PET-OMAD-S (machine-learned potential) predicts that CuPt-ordered Ga₀.₅Al₀.₅As (R3m, no. 160) (under 1.5 GPa pressure) has a volume of 22.3 Å³/atom.
MACE-MPA-0 (machine-learned potential) predicts that monoclinic BaNb₂O₆ (C2/m, no. 12) has a volume of 16.4 Å³/atom. Measurements on BaNb2O6 (P21/c) find a volume of 13.86 Å³/atom (diffraction).
HSE06 predicts that orthorhombic Pb₃SnS₂Se₂ (Cmmm, no. 65) has a volume of 27.5 Å³/atom.
LDA gives Te2Se (P63mc) a volume of 27.9 Å³/atom.
r2SCAN gives tetragonal CsCdP (P4/nmm, no. 129) a volume of 30.1 Å³/atom.
r2SCAN predicts that monoclinic Na₂SiN₂ (C2/m, no. 12) has a volume of 15.5 Å³/atom.
EAM (force field) gives tetragonal Fe₂Cu₃ (I4/mmm, no. 139) a volume of 11.9 Å³/atom.
r2SCAN predicts that rhombohedral Ti₂GeC (R3m, no. 160) has a volume of 13.3 Å³/atom.